{"formula": "Ta₄Si₃P", "sg": "R-3m", "xc": "PET-MAD-S 1.6 (machine-learned potential)", "elastic stiffness coefficient c44 [GPa]": 111.5, "isotropic Poisson ratio (VRH)": 0.324, "polycrystalline P-wave velocity [km/s]": 4.822, "S-wave velocity of the polycrystalline material [km/s]": 2.459, "θ_D from elastic constants [K]": 321.8}
{"formula": "magnesium carbodiimide (MgCN₂)", "sg": "P6₃/mmc", "xc": "LAK", "CBM effective mass [m₀]": 0.73}
{"formula": "In₄Sn₄BiSb₃", "sg": "Cm", "xc": "PBEsol", "volume [Å³ per atom]": 28.7}
{"formula": "BiAgSe₂", "sg": "P-42₁m", "xc": "HSE06", "calculated electronic band gap [eV]": 0.95, "experimental value": "BiAgSe2 (P-3m1): band gap = 0.6 eV (at an unstated temperature)"}
{"formula": "Sc₂MnRh₃", "sg": "Cmmm", "xc": "PBEsol", "net magnetization [Bohr magnetons per atom]": 0.73}
{"formula": "K2FeFCl4", "sg": "P4/mmm", "xc": "PBEsol", "remark": "not the ground state", "onset of the high-absorption region (α ≥ 10/μm) [eV]": 1.665, "reflectance at 589 nm [%]": 12.05, "index of refraction at 193 nm": 1.876, "absorption index k at 193 nm": 0.180}
{"formula": "Pb3Cd2Se5", "sg": "R-3m", "xc": "r2SCAN", "volume [Å³ per atom]": 26.7}
{"formula": "BeCuGaSe3", "sg": "Cc", "xc": "HSE06", "distance from beryllium to the closest atom in its first coordination shell [Å]": 2.196, "longest Be–neighbour distance in the first coordination sphere [Å]": 2.283}
{"formula": "CaZrN₂", "sg": "R-3m", "case": "P2/m order with 50% unlike pairs", "xc": "r2SCAN", "calculated electronic band gap [eV]": 0.83}
{"formula": "CsKMoBr₆", "sg": "F-43m", "xc": "HSE06", "near-Fermi-level density of states (DOS, window half-width ≈ 0.2 eV) [states/eV per atom]": 0.543, "spin polarization near the Fermi level [%]": 100, "maximum local spin moment [Bohr magnetons]": 1.577}
{"formula": "KH₂PO₃S", "sg": "Cm", "case": "+2% biaxial strain in the (001) plane", "xc": "LAK", "reciprocal of the direction-averaged inverse hole effective mass [m₀]": 6.077, "energy relative to the unstrained structure [meV atom⁻¹]": 1.929, "⟨σ_∥⟩ (tension positive) [GPa]": 1.379}
{"formula": "LaCdPS", "sg": "R-3m", "xc": "PBEsol", "θ_D from elastic constants [K]": 262.2}
{"formula": "AuAlSiSe4", "sg": "I-4", "xc": "r2SCAN", "volume [Å³ per atom]": 24.2}
{"formula": "MoSi", "sg": "P2₁3", "xc": "WC", "near-Fermi-level density of states (DOS, window half-width ≈ 0.2 eV) [states/eV per atom]": 0.682}
{"formula": "SbPS₂Se₂", "sg": "P1", "xc": "PBEsol", "remark": "doubtful", "total (electronic + ionic) dielectric constant": 22.4}
{"formula": "rock-salt InSb", "sg": "Fm-3m", "case": "at 1 GPa", "xc": "rSCAN", "near-Fermi-level density of states (DOS, window half-width ≈ 0.2 eV) [states/eV per atom]": 0.595, "⟨v_F⟩ [10⁵ m/s]": 9.930}
{"formula": "PtAgB₂F₈", "sg": "P-3m1", "xc": "SevenNet-l3i5 (machine-learned potential)", "remark": "without LO-TO splitting", "maximum zone-center phonon frequency (no LO-TO splitting) [1/cm]": 1006}
{"formula": "LaCuSeSO₈", "sg": "P3m1", "xc": "PBEsol", "calculated electronic band gap [eV]": 0.66}
{"formula": "Au₃TeSe₃Br", "sg": "R3m", "xc": "ωB97X", "calculated minimum direct band gap [eV]": 5.839}
{"formula": "Ni₃Ag₆In₂", "sg": "C2/m", "xc": "PBEsol", "near-Fermi-level density of states (DOS, window half-width ≈ 0.4 eV) [states/eV per atom]": 0.536, "modulus of rigidity (Hill average) [GPa]": 34.12, "isotropic Young's modulus in the Voigt–Reuss–Hill (VRH) scheme [GPa]": 94.24, "isotropic Poisson ratio (VRH)": 0.381, "polycrystalline P-wave velocity [km/s]": 4.162, "S-wave velocity of the polycrystalline material [km/s]": 1.825}
{"formula": "C₂₆H₂₆S₂", "sg": "P-1", "case": "at 1 GPa", "xc": "r²SCAN+D3(BJ)", "remark": "doubtful: two programs disagree under rVV10", "CBM effective mass [m₀]": 2.97}
{"formula": "Be₂BO₃H", "sg": "R-3c", "case": "+1.5% biaxial strain in the (0001) plane", "xc": "HSE06+BSE", "E_b^exc of the direct-exciton ground state [eV]": 1.396, "excitation energy of the lowest-lying bright excitonic state [eV]": 6.313, "refractive index n at 589 nm with electron-hole interaction": 1.668}
{"formula": "C5H5NO3S", "sg": "P21/c", "xc": "r²SCAN+D3(BJ)", "volume [Å³ per atom]": 9.5, "experimental value": "volume = 10.26 Å³/atom (298 K, diffraction)"}
{"formula": "BaVMnP₂", "sg": "I-4m2", "xc": "HSE06", "remark": "doubtful", "near-Fermi-level density of states (DOS, window half-width ≈ 0.2 eV) [states/eV per atom]": 0.165, "spin polarization near the Fermi level [%]": -99.02, "maximum local spin moment [Bohr magnetons]": 3.783}